Computed values

| Crystal | Space group | System | Theory | Calculated smallest direct gap [eV] | measured |
|---|---|---|---|---|---|
| ordered CdS0.5Te0.5 | P-4m2, tetragonal | +0.5% (110) biaxial strain | PBE | 0.421 | - |
| ordered Ge0.5Si0.5O2 | I-4, tetragonal | -1.2% (110) biaxial strain | PBE0@PBE | 7.691 | - |
| Li2O | Pn-3m, cubic | - | GW (G0W0@PBEsol) | 5.035 | - |
| ScPb2BiO6 | P4/mmm, tetragonal | same cell size and shape as ScPb2NbO6 | HSE06 | 1.436 | - |
| Sb2Se2Te | R3m | -2% biaxial strain in the (0001) plane | r²SCAN+rVV10 | 0.403 | - |
| BiSbSe2Te | R3m, rhombohedral | - | HSE06 | 0.462 | BiSbSe2Te (tetradymite solid solution, R-3m): band gap = 0.3 eV (77 K, scanning tunneling spectroscopy) |
| ordered W0.25Mo0.75Te2 | Pmm2, orthorhombic | - | HSEsol | 1.210 | - |
| K4InTaCl12 | R-3m, rhombohedral | - | r2SCAN | 2.014 | - |
| ordered Mg0.5Zn0.5O | Pmn2_1, orthorhombic | +1.6% (001) biaxial strain | LDA | 1.742 | Mg0.5Zn0.5O (alloy, P63mc): band gap = 4.5 eV (film) |
| ordered Mg0.25Cd0.75S | Amm2, orthorhombic | - | PBE | 1.458 | - |
| Tl2TeCl6 | Fm-3m, cubic | uniaxially strained by +1% along [001] | PBE0@PBE | 4.009 | - |
| alpha-cristobalite SiO2 | P4_12_12, tetragonal | - | r2SCAN | 6.330 | SiO2 (P42/mnm): optical gap = 8.75 eV (single crystal, 290 K, optical absorption threshold) |
| HfGe4SiN8 | R3m, rhombohedral | -1.6% (10-10) biaxial strain | SCAN | 2.399 | - |
| GeSi2N4 | P2_1/m, monoclinic | at a pressure of 5 GPa | PBE | 4.096 | - |
| ordered ZnS0.5Se0.5 | P-4m2, tetragonal | - | GW (G0W0@PBE) | 2.662 | - |
| TiSiO4 | Cmmm, orthorhombic | at a pressure of 5 GPa | rev-vdW-DF2 | 1.054 | - |
| ordered HfGe0.5Si0.5O4 | Cmm2, orthorhombic | - | PBEsol | 2.738 | - |
| SnSi5C6 | P3m1, trigonal | uniaxially strained by -1% along [0001] | HSE06@PBE | 3.564 | - |
| GeSi5 | P3m1, trigonal | at a pressure of 3 GPa | HSE06@PBE | 1.963 | - |
| VReS4 | - | two-dimensional crystal, in-plane strain: +1%, biaxial | GLLB-SC | 1.579 | - |
| H2TeO3 | P1, triclinic | - | GW (G0W0@PBE) | 5.519 | - |
| 3C-GaP | - | +2.4% biaxial strain parallel to (001), zero out-of-plane strain | HSE06@PBE | 1.918 | unstrained GaP (F-43m): smallest direct gap = 2.74 eV (approximate) |
| Si3As4 | P-43m, cubic | - | PBE0 | 1.718 | - |
| ordered Mg0.5Zn0.5SnO3 | Pm, monoclinic | +1.5% uniaxial deformation along [010], cell otherwise fixed | HSE06@PBE | 2.057 | - |